Computed values

Compound; Space group; Case; Method; Remark; Volume [Å³/atom]; experiment
MnZnOTe; P3m1; -; CHGNet 0.3.0 (machine-learned potential); doubtful: it relaxed to a cell whose proportions differ from the given one's by over 8%; 21; -
KLaHfSnO6; P4mm; (001) biaxial strain, ε = +2.4%; DFT-PBEsol; -; 14; -
layered LiCoO2; R-3m; -; PET-MAD-S 1.6 (machine-learned potential); -; 8; volume = 8.04 Å³/atom (298 K, diffraction)
Ti2N2O; Cmc21; -; DFT-r2SCAN; -; 16; -
KCu4As2; R-3m; (0001) biaxial strain, ε = +3%; PET-OMAD-S (machine-learned potential); -; 18; -
ordered Ge0.75Sn0.25Se0.875Te0.125; Pm; (001) biaxial strain, ε = +3%; DFT-PBEsol; -; 24; -
ordered W0.5Mo0.5S2; P-6m2; uniaxial [11-20] strain of +1%; PET-OMAD-S+D3(BJ) (machine-learned potential); -; 17; -
HfSiO4; F-43m; -; DFT-PBE; -; 23; HfSiO4 (I41/amd): volume = 10.73 Å³/atom (diffraction)
BeLa2Sb2Te; P-6m2; at 3 GPa; r2SCAN+SOC; -; 36; -
ordered Ge0.625Si0.375; Amm2; at 5 GPa; GFN1-xTB (tight binding); -; 22; -
ScLuAl2O6; P-3m1; at 5 GPa; DFT-PBEsol; -; 10; -
LaScO3; P2/m; -; DFT-PBE; -; 14; LaScO3 (Pnma): volume = 13.31 Å³/atom (diffraction)
H4GaNF4; I4/mcm; -; PET-MAD-S 1.6+D3(BJ) (machine-learned potential); -; 9; -
BaPbH6; R-3m; -; DFT-PBEsol; -; 13; -
Co3NiGe4; R3; (0001) biaxial strain, ε = -0.8%; BLYP; -; 14; -
BHfN2Cl; I-4m2; -; DFT (LDA); -; 13; -
ZrSiSe; P4/nmm; -; DFT-PBE; -; 19; volume = 18.30 Å³/atom (diffraction)
LaYO3; P3m1; (10-10) biaxial strain, ε = +0.75%; MACE-MPA-0 (machine-learned potential); -; 15; -
alpha-Ga2O3; R-3c; -; WC; -; 10; Ga2O3 (C2/m): volume = 10.44 Å³/atom (273 K, diffraction)
WSeTe; P-3m1; +2% biaxial strain in the (0001) plane; SevenNet-0+D3(BJ) (machine-learned potential); -; 23; -
Bi2FeAlO6; R-3; (0001) biaxial strain, ε = -1%; SevenNet-l3i5 (machine-learned potential); -; 12; -
rock-salt SnSe; -; -; DFT-r2SCAN; -; 27; volume = 27.27 Å³/atom (diffraction)
GaNi3; Pm-3m; -; DFT (LDA); -; 11; -
MgZnO2; P3m1; +1% biaxial strain in the (0001) plane; DFT-PBEsol; -; 12; -